AgTaO3 (No. 161) by LAK → calculated bandgap 2.8 eV
Cu3SbSe4 (I-42m) by AM05 → B_0 66 GPa
Tl4Ta2S11 (No. 2) by vdW-DF3-opt2 → mean atomic volume 25 Å3/atom; vs observed: volume 25.74 Å³/atom (diffraction)
Li2SO4·H2O (No. 4) by r2SCAN+D3 → mean atomic volume 10 Å3/atom; vs observed: volume 10.33 Å³/atom (diffraction)
chalcopyrite CdSnP2 (I-42d) by vdW-DF-cx → mean atomic volume 25 Å3/atom
YAl2 (Fd-3m) by optB86b-vdW → rigidity modulus μ of the isotropic aggregate 63.2 GPa, tensile modulus (isotropic) 151 GPa, polycrystalline Poisson's ratio ν 0.196, single-crystal elastic constant C11 178 GPa, single-crystal elastic constant C12 35.4 GPa, single-crystal elastic constant C13 35.4 GPa; vs observed: C11 171 GPa
orthorhombic SrPbO3 by revTPSS → lattice parameter a 6.055 Å, length of lattice vector b 8.392 Å, lattice constant c 5.900 Å; vs observed: a = 5.952 Å (14 K, powder XRD, on the paper's own axes)
MoBr3 (No. 59) by PBE0 → lattice parameter a 6.261 Å, length of lattice vector b 12.833 Å, lattice constant c 7.459 Å; vs observed: a = 6.06, b = 11.423, c = 6.595 Å (diffraction, on the paper's own axes)